Simulation summary

- zinc-blende indium monophosphide, start: r²SCAN: GW (G₀W₀@r2SCAN) computed energy band gap 1.45 eV [measured: band gap = 1.34 eV (cubic, 293 K)]
- Ba3Ca4Sn4 in Immm: r2SCAN+rVV10 computed energy band gap 0.26 eV
- seleninyl difluoride in P2_1, #4: DD-r2SCANH with spin-orbit coupling computed energy band gap 7.59 eV
- K2ZnBr3Cl in P21/m: DFT-HSE06 computed energy band gap 5.06 eV
- SnTi12Sr7O32 in Cm, #8: DFT-HSE06 computed energy band gap 2.80 eV
- Ti3AlN in Pm-3m: DFT-HSE06 computed energy band gap 0.00 eV
- CuCrAs2S6 in P21/c: DFT-HSE06 computed energy band gap 1.94 eV
- NbInSrBaO6 in F-43m, #216: DD-r2SCANH with spin-orbit coupling computed energy band gap 6.07 eV
- perovskite calcium hafnium sulfide: DFT-HSE06 computed energy band gap 2.34 eV
- NiBi2O6 in P4_2/mnm, #136: r2SCANh computed energy band gap 0.47 eV
- gallium sesquitelluride in Cc, #9: an optimally tuned hybrid with spin-orbit coupling computed energy band gap 1.33 eV [measured: Ga2Te3 (F-43m): band gap = 1.1 eV (298 K)]
- TbPd2Sn in Fm-3m: DFT-r2SCAN (remark: 4f levels left out) computed energy band gap 0.00 eV
- Ca2SnO4 in Pbam, start: r²SCAN: GW (G₀W₀@r2SCAN) computed energy band gap 5.18 eV [measured: band gap = 5.05 eV]
- Ga20Ag3TlS32 in C2, #5, non-spin-polarized: DFT-HSE06 computed energy band gap 2.03 eV
- GdLi3I3Br3 in Cm, #8: r2SCAN+rVV10 computed energy band gap 2.48 eV
- PbSbO2I in Cmcm, #63: HSE06+D3 computed energy band gap 2.40 eV [measured: PbSbO2I (alloy, I4/mmm): band gap = 2.48 eV (UV/Vis diffuse reflectance)]